Calculated properties

Q: What does revPBE give for body-centered orthorhombic BeH2?
A: The bulk modulus B is 19 GPa.

In experiments on Cs2ZnGe3Se8 (P212121), the volume is 30.14 Å³/atom (293 K, diffraction).
Q: What does HSEsol give for Cs2ZnGe3Se8 [P212121]?
A: The V/N is 30.6 Å³/atom.

Q: What does r²SCANh give for α-CuN3 (remark: of the electrons alone, at long wavelengths)?
A: The refractive index (RI) is 2.11 and the double refraction is 0.876.

Q: What does r²SCAN+D4 give for CdSiP2 chalcopyrite (remark: the highest polar mode's)?
A: The TO phonon frequency at Γ is 485 cm-1.